1. NaYO2 (sodium yttrium oxide) (C2/c, monoclinic), neutral H interstitial defect (H_i), 32 atoms/cell: HSE06 hybrid DFT theoretical maximum gap around the Fermi energy 4.257 eV, theoretical occupied-unoccupied gap 1.129 eV, total spin moment per cell 1 Bohr magnetons, largest single-site spin moment (m_max) 0.100 Bohr magnetons
2. Ca2BeN2 (I4/mmm, tetragonal), N-site C (C_N), 1/10 substitution: GGA-PBEsol (remark: doubtful: the moment doesn't fit the electron count, so bands are partly filled on this k-mesh) theoretical maximum gap around the Fermi energy 0.732 eV, theoretical occupied-unoccupied gap 0.000 eV
3. In3Ga3P4As2 (Pmm2, orthorhombic): GW (G₀W₀@r2SCAN) theoretical maximum gap around the Fermi energy 1.305 eV, theoretical occupied-unoccupied gap 1.305 eV
4. Ca2GeS4 (Ama2, orthorhombic), Ge-site Ga (Ga_Ge), 1/4 substitution: HSE06 hybrid DFT theoretical maximum gap around the Fermi energy 3.597 eV, theoretical occupied-unoccupied gap 0.000 eV
5. AlAsO4 (aluminum arsenate) (Cmmm, orthorhombic), O-site F (F_O) (next to 2 Al and 1 As), 1/32 substitution: r2SCAN meta-GGA theoretical maximum gap around the Fermi energy 1.686 eV, theoretical occupied-unoccupied gap 0.000 eV
6. NiSnF6 (R-3): evGW@r2SCAN theoretical maximum gap around the Fermi energy 7.707 eV, theoretical occupied-unoccupied gap 7.707 eV
7. CaGeO3 perovskite (Pnma), Ni substituting for Ge, 1 in 8: vdW-DF-C09 theoretical maximum gap around the Fermi energy 1.210 eV, theoretical occupied-unoccupied gap 1.210 eV
8. ordered Ga0.4Al0.6P0.6Sb0.4 (Cm, monoclinic), Sb-site Sn (Sn_Sb) (site 2 of 2), 1/6 substitution: MGGAC theoretical maximum gap around the Fermi energy 0.838 eV, theoretical occupied-unoccupied gap 0.000 eV
9. MgB7 (magnesium heptaboride) (Imma, orthorhombic), B-site Ga (Ga_B) (site 5 of 5), 1/56 substitution: HSE06 hybrid DFT theoretical maximum gap around the Fermi energy 1.881 eV, theoretical occupied-unoccupied gap 1.881 eV [experimental value: undoped MgB7 (Imma): band gap = 1.9 eV (single crystal, UV-vis spectroscopy)]
10. Pb3SSe2 (P-1), neutral Pb vacancy (site 3 of 4), 24-atom cell: GGA-PBEsol theoretical maximum gap around the Fermi energy 0.342 eV, theoretical occupied-unoccupied gap 0.000 eV
11. ScGeNbO6 (P42nm, tetragonal), neutral vacant O site (Va_O) (site 3 of 3), 36 atoms/cell: HSE06 hybrid DFT theoretical maximum gap around the Fermi energy 2.813 eV, theoretical occupied-unoccupied gap 2.813 eV
12. CuAu-type copper indium sulfide, In-site Au (Au_In), 1/8 substitution: HSE06 hybrid DFT theoretical maximum gap around the Fermi energy 0.925 eV, theoretical occupied-unoccupied gap 0.000 eV [experimental value: undoped CuInS2 (phase not stated): band gap = 1.55 eV (single crystal, 4.2 K, free exciton A energy plus exciton binding energy, photoluminescence)]
13. Cs6AlSb3 (P21/m, monoclinic): HSE06 hybrid DFT theoretical maximum gap around the Fermi energy 1.102 eV, theoretical occupied-unoccupied gap 1.102 eV
14. ordered Mg0.75Zn0.25O (C2/m, monoclinic): HSE06 hybrid DFT theoretical maximum gap around the Fermi energy 4.175 eV, theoretical occupied-unoccupied gap 4.175 eV
15. rock-salt yttrium nitride (Fm-3m, cubic), N-site F (F_N), 6.25% F doping: HSE06 hybrid DFT theoretical maximum gap around the Fermi energy 1.067 eV, theoretical occupied-unoccupied gap 0.000 eV [experimental value: undoped YN (Fm-3m): band gap = 1.5 eV]
16. pyrite-type SiN2, Si-site Sb (Sb_Si), 1/8 substitution: DD-PBE0 theoretical maximum gap around the Fermi energy 3.071 eV, theoretical occupied-unoccupied gap 1.070 eV, total spin moment per cell 1 Bohr magnetons, largest single-site spin moment (m_max) 0.294 Bohr magnetons
17. GeI2 (germanium diiodide) (P63mc, hexagonal): HSE06 hybrid DFT theoretical maximum gap around the Fermi energy 2.590 eV, theoretical occupied-unoccupied gap 2.590 eV [experimental value: GeI2 (P-3m1): band gap = 2.59 eV (optical measurement)]
18. ordered Cd0.5Hg0.5S0.25Se0.75 (R3m, rhombohedral), neutral Se antisite on the S site (Se_S), 32 atoms/cell: PBE0 theoretical maximum gap around the Fermi energy 1.125 eV, theoretical occupied-unoccupied gap 1.125 eV
19. K2OsO2Cl4 (I4/mmm): GGA-PBEsol theoretical maximum gap around the Fermi energy 1.622 eV, theoretical occupied-unoccupied gap 1.622 eV
20. fergusonite lanthanum niobate (C2/c, monoclinic): mTASK theoretical maximum gap around the Fermi energy 5.250 eV, theoretical occupied-unoccupied gap 5.250 eV [experimental value: band gap = 4.35 eV (monoclinic fergusonite, powder, UV-vis diffuse reflectance)]
21. BaGa2Se4 (Cccm, orthorhombic), Se-site P (P_Se) (site 1 of 2), 1/16 substitution: DD-PBE0 (remark: doubtful) theoretical maximum gap around the Fermi energy 1.241 eV
22. spinel zinc gallate: HSE06 hybrid DFT theoretical maximum gap around the Fermi energy 4.391 eV, theoretical occupied-unoccupied gap 4.391 eV
23. LaBiAl2O6 (Imm2, orthorhombic): DFT-LDA theoretical maximum gap around the Fermi energy 3.236 eV, theoretical occupied-unoccupied gap 3.236 eV
24. ordered Cd0.75Hg0.25Se (Pmc21, orthorhombic), neutral interstitial Hg (Hg_i), 32 atoms/cell: HSE06 hybrid DFT theoretical maximum gap around the Fermi energy 0.733 eV, theoretical occupied-unoccupied gap 0.733 eV
25. ordered Cd0.5Zn0.5S0.8Se0.2 (Cm, monoclinic): DD-r2SCANH theoretical maximum gap around the Fermi energy 2.534 eV, theoretical occupied-unoccupied gap 2.534 eV
26. Mg2TiO4 (magnesium orthotitanate) (Pbam, orthorhombic), neutral vacant Ti site (Va_Ti), 28 atoms/cell: r2SCAN+D3(BJ) theoretical maximum gap around the Fermi energy 1.653 eV, theoretical occupied-unoccupied gap 0.000 eV
27. InSnI3 (R-3, rhombohedral), neutral vacant In site (Va_In), 30 atoms/cell: HSE06 hybrid DFT theoretical maximum gap around the Fermi energy 1.971 eV, theoretical occupied-unoccupied gap 0.000 eV
28. SrGe2 (strontium digermanide) (Pnma, orthorhombic), Sr-site Ca (Ca_Sr) (9-fold site), 1/8 substitution: HSE06 hybrid DFT theoretical maximum gap around the Fermi energy 0.728 eV, theoretical occupied-unoccupied gap 0.728 eV
29. NbTeBr3 (P2/c, monoclinic), neutral Cu interstitial defect (Cu_i), 40 atoms/cell: DD-r2SCANH (remark: doubtful) theoretical maximum gap around the Fermi energy 1.278 eV, theoretical occupied-unoccupied gap 1.278 eV
30. half-Heusler HfRhAs (F-43m, cubic), Hf-site Sc (Sc_Hf), 1/8 substitution: GGA-PBEsol theoretical maximum gap around the Fermi energy 0.479 eV, theoretical occupied-unoccupied gap 0.000 eV
31. Ga6PAs5 (P31m, trigonal), As-site Sn (Sn_As) (site 2 of 2), 1/15 substitution: HSE06 hybrid DFT theoretical maximum gap around the Fermi energy 1.160 eV, theoretical occupied-unoccupied gap 0.000 eV
32. BeHg6Te7 (R3, rhombohedral), neutral vacant Te site (Va_Te) (site 3 of 3), 28 atoms/cell: HSE06 hybrid DFT theoretical maximum gap around the Fermi energy 1.118 eV, theoretical occupied-unoccupied gap 1.118 eV